At the HSE06 level, monoclinic Sr<sub>2</sub>ZnTeO<sub>6</sub> [P2<sub>1</sub>/c] shows a computed bandgap energy of 3.50 eV. Experimentally, Sr2ZnTeO6 (C2/m) has a band gap of 4.14 eV (powder, 298 K, diffuse reflectance).
At the r²SCAN level, monoclinic Hf<sub>5</sub>ZrN<sub>5</sub> [C2/m] shows a compression modulus of 247 GPa.
At the r2SCAN+rVV10 level, Al5Se8 [F-43m] shows a net spin moment of 0.00 Bohr magnetons per atom.
According to r2SCAN+rVV10, orthorhombic YPtCu [Imm2] has a net spin moment of 0.00 Bohr magnetons per atom.
At the HSE06+D3 level, triclinic SbO<sub>2</sub>(CH<sub>4</sub>N<sub>2</sub>)(CH<sub>5</sub>PO<sub>3</sub>N<sub>2</sub>)<sub>3</sub>(OH) [P1] shows a ΔE<sub>f</sub> of -0.84 eV atom⁻¹.
At the r²SCAN level, trigonal Ag<sub>3</sub>In<sub>2</sub> [P-3m1] shows a ΔE<sub>f</sub> of -0.04 eV atom⁻¹.
At the r2SCAN+U level, the (01-12) rhombohedral BaNi<sub>2</sub>(AsO<sub>4</sub>)<sub>2</sub> surface [R-3] shows a surface formation energy of 0.74 J/m^2.
At the r²SCAN level, rhombohedral Sc<sub>5</sub>AsSe<sub>4</sub> [R-3m] shows a volume per atom of 20.4 A^3/atom.
According to r2SCAN+rVV10, the (012) surface of CsGeTaS5 [P-1] has a surface formation energy of 0.29 J/m^2.
At the r2SCANh level, tetragonal NbO(AsO<sub>4</sub>) [P4/n] shows a ΔE<sub>f</sub> of -2.13 eV atom⁻¹.
According to r²SCAN, the (10-10) hexagonal Hf<sub>2</sub>Mn<sub>3</sub>Ir surface [P6<sub>3</sub>/mmc] has a WF of 3.93 eV.
At the r²SCAN level, the (01-15) rhombohedral Y<sub>2</sub>Zn<sub>2</sub>Te surface [R-3m] shows a WF of 3.65 eV.
At the GGA-PBEsol level, orthorhombic Y<sub>2</sub>Cu<sub>2</sub>Zn [Immm] shows a compression modulus of 82 GPa.
According to r²SCAN, the O<sub>i</sub> defect in tetragonal ScZr<sub>3</sub>Sb<sub>2</sub> [I4mm] has an O–host binding energy for a single guest atom of 4.99 eV, a ΔV<sub>rel</sub>(O_i) of 6.5 Å³ and a difference in total cell magnetic moment (with minus without one interstitial O atom) of 0.00 Bohr magnetons.
At the r²SCAN level, the (211) tetragonal RbNbSBr<sub>4</sub> surface [P4/n] shows a surface formation energy of 0.06 J/m^2.
According to BEEF-vdW against the same mixture relaxed again, Ti2Si2O7 [C2/m] (compare: mixture) (remark: relaxed again into space group P-1) has a reaction energy for formation from competing phases with the BEEF-vdW functional of 69 meV/atom.
At the r2SCAN+rVV10 level, CsHf4S8 [R-3m] shows a crystal density of 4.76 g/cc, a signed distance to the hull of all other phases (positive above) of -5 meV/atom, a cohesive energy of the solid of 5.85 eV atom⁻¹ and a DOS(E<sub>F</sub>) of 0.32 per eV per atom.
At the r²SCAN level, rhombohedral Li<sub>2</sub>PdPt [R3m] shows a net spin moment of 0.00 Bohr magnetons per atom.
At the r2SCAN+rVV10 level, CrSeI [Pmmn] shows a ΔE<sub>f</sub> of -0.74 eV atom⁻¹.
According to r2SCAN+rVV10, Ga7Te10 [R32] has a ΔE<sub>f</sub> of -0.39 eV atom⁻¹. Experiment gives it a formation enthalpy of -958 kJ/mol (relying on a tabulated enthalpy of Ga₂Te₃, at 298 K, by the electromotive force method).
At the r²SCAN level, monoclinic Y<sub>2</sub>Tc<sub>3</sub>Si<sub>4</sub> [P2<sub>1</sub>/c] shows a net spin moment of 0.00 Bohr magnetons per atom.
According to r2SCAN+rVV10, rhombohedral MgScAlO<sub>4</sub> [R3m] has a ΔE<sub>f</sub> of -3.42 eV atom⁻¹.
According to HSE06, tetragonal AgGa<sub>3</sub>As<sub>2</sub>Te<sub>2</sub> [P-4m2] has a computed direct band gap of 0.76 eV and a computed band gap with SOC of 0.60 eV.
At the r²SCAN level, ZrFe6Al6 [Immm] shows a net spin moment of 0.92 Bohr magnetons per atom.